How well do first-principles methods describe Pb2CoTeO6 (R-3)?

Lattice constant a
- calculated, HSE06: 5.696 Å
- measured: 5.678 Å (rhombohedral ordered double perovskite, 295 K, hexagonal setting, X-ray powder diffraction)

Lattice constant c
- calculated, HSE06: 13.74 Å
- measured: 13.855 Å (295 K, neutron powder diffraction)